Experiment gives unstrained CdO (rocksalt, Fm-3m) a highest zone-centre phonon of 262 cm⁻¹ (infrared measurements). When zinc-blende cadmium(II) oxide (under biaxial strain of +2% in the (110) plane, other dimensions fixed) is calculated with DFT (LDA) (remark: without LO-TO splitting), the highest zone-center phonon frequency is 330 cm-1. When MgPt2 [Fd-3m] is calculated with DFT-PBE (remark: without LO-TO splitting), the highest zone-center phonon frequency is 255 cm-1. We ran PET-OMat-S (machine-learned potential) on Ti4MoN5 [R-3m] (remark: without LO-TO splitting) and found that its highest zone-center phonon frequency is 562 cm-1. We ran PET-MAD-S 1.6 (machine-learned potential) on La2SbF2Cl [P4mm] (remark: without LO-TO splitting) and found that its highest zone-center phonon frequency is 285 cm-1. We ran DFT (LDA) on Cd3CTe [Pmmm] (remark: without LO-TO splitting) and found that its highest zone-center phonon frequency is 674 cm-1. We ran DFT (LDA) on Mg2HgS2Se [Cm] (constrained to the Cd2HgS2Se lattice) (remark: without LO-TO splitting) and found that its highest zone-center phonon frequency is 325 cm-1. We ran DFT-PBEsol on BaNa2S2 [P-3m1] (constrained to the BaAg2S2 lattice) (remark: without LO-TO splitting) and found that its highest zone-center phonon frequency is 272 cm-1. When K2BaSi4 [Ima2] is calculated with PET-OMat-S (machine-learned potential) (remark: without LO-TO splitting), the highest zone-center phonon frequency is 491 cm-1. We ran SevenNet-l3i5 (machine-learned potential) on SnGe2Si3N8 [C2] (remark: without LO-TO splitting) and found that its highest zone-center phonon frequency is 924 cm-1. When rhombohedral LaGaO3 [R-3c] is calculated with DFT-PBE (remark: without LO-TO splitting), the highest zone-center phonon frequency is 660 cm-1. Experiment gives unstrained TiO2 (anatase, I41/amd) a highest zone-centre phonon of 639 cm⁻¹ (powder, Raman). We ran DFT-PBE on anatase TiO2 [I41/amd] (+2.4% biaxial strain in the (001) plane, other dimensions held) (remark: without LO-TO splitting) and found that its highest zone-center phonon frequency is 544 cm-1. When an ultrathin sheet of carbon (C) (+1% in-plane uniaxial strain perpendicular to the shortest lattice vector) is calculated with GFN1-xTB (tight binding) (remark: doubtful: the k-mesh, or the interpolation on it, may be too coarse; without LO-TO splitting), the highest zone-center phonon frequency is 1506 cm-1. We ran revPBE on BeZnSe2 [P3m1] (+4.5% [0001]/[11-20] shear strain) (remark: doubtful: the cell isn't fully relaxed; without LO-TO splitting) and found that its highest zone-center phonon frequency is 728 cm-1. When CuGaF4 [R-3m] is calculated with SevenNet-l3i5 (machine-learned potential) (remark: without LO-TO splitting), the highest zone-center phonon frequency is 436 cm-1. We ran DFT-PBEsol on MgPbSe2 [R3m] (remark: without LO-TO splitting) and found that its highest zone-center phonon frequency is 268 cm-1. We ran PET-MAD-S 1.6 (machine-learned potential) on Ge2SSe3 [C2] (uniaxial [001] strain of +1.6%) (remark: without LO-TO splitting) and found that its highest zone-center phonon frequency is 356 cm-1. When ScAlN2 [R-3m] is calculated with DFT-PBE (remark: without LO-TO splitting), the highest zone-center phonon frequency is 668 cm-1. Measurements on unstrained CsBr (Pm-3m) find a highest zone-centre phonon of 76.39 cm⁻¹ (measured phonon dispersion). When CsCl-type cesium bromide [Pm-3m] (under biaxial strain of -1.2% in the (110) plane) is calculated with PET-OMAD-S (machine-learned potential) (remark: without LO-TO splitting), the highest zone-center phonon frequency is 76 cm-1. We ran MACE-MPA-0 (machine-learned potential) on Fe7Co [Immm] (remark: without LO-TO splitting) and found that its highest zone-center phonon frequency is 275 cm-1. We ran DFT-PBEsol on LaBiAl2O6 [Fm-3m] (remark: without LO-TO splitting) and found that its highest zone-center phonon frequency is 787 cm-1. We ran DFT-PBE on InGaPSb [Pmm2] (under biaxial strain of -2.4% in the (001) plane, other dimensions fixed) (remark: without LO-TO splitting) and found that its highest zone-center phonon frequency is 307 cm-1. We ran PET-OMat-S+D3(BJ) (machine-learned potential) on GaBNP [P-6m2] (under biaxial strain of +1% in the (0001) plane, other dimensions fixed) (remark: without LO-TO splitting) and found that its highest zone-center phonon frequency is 934 cm-1. When Zn7HgS8 [P3m1] is calculated with MACE-MPA-0 (machine-learned potential) (remark: without LO-TO splitting), the highest zone-center phonon frequency is 307 cm-1. As measured, unstrained ZnS (F-43m) has a highest zone-centre phonon of 278 cm⁻¹ (at 16 K, by Raman scattering). We ran PET-OMat-S (machine-learned potential) on 4H-zinc sulphide (under biaxial strain of -2.25% in the (0001) plane, other dimensions fixed) (remark: without LO-TO splitting) and found that its highest zone-center phonon frequency is 344 cm-1. We ran optB88-vdW on MoWS4 [P-6m2] (remark: without LO-TO splitting) and found that its highest zone-center phonon frequency is 451 cm-1. We ran MACE-MPA-0 (machine-learned potential) on TiRuIrAl [P4mm] (under biaxial strain of +1.2% in the (110) plane) (remark: without LO-TO splitting) and found that its highest zone-center phonon frequency is 351 cm-1. As measured, unstrained K3TaO8 (I-42m) has a highest zone-centre phonon of 833 cm⁻¹ (powder, room-temperature Raman). We ran DFT-PBEsol on K3TaO8 [I-42m] (under biaxial strain of -1.5% in the (001) plane) (remark: without LO-TO splitting) and found that its highest zone-center phonon frequency is 902 cm-1. When osmium (Os) [P6_3/mmc] (uniaxial [11-20] strain of +1%) is calculated with DFT-PBEsol (remark: without LO-TO splitting), the highest zone-center phonon frequency is 222 cm-1. We ran DFT-PBEsol on In3AsSb2 [Imm2] (under biaxial strain of +2.25% in the (001) plane) (remark: without LO-TO splitting) and found that its highest zone-center phonon frequency is 202 cm-1. We ran DFT-PBE on In2GaAlO6 [P-6m2] (under biaxial strain of -1.5% in the (0001) plane) (remark: without LO-TO splitting) and found that its highest zone-center phonon frequency is 686 cm-1. When ThNi2Si2 [I4/mmm] is calculated with DFT-PBEsol (remark: without LO-TO splitting), the highest zone-center phonon frequency is 371 cm-1. We ran EAM (force field) on TiTaNi3Al3 [R3m] (remark: without LO-TO splitting) and found that its highest zone-center phonon frequency is 267 cm-1.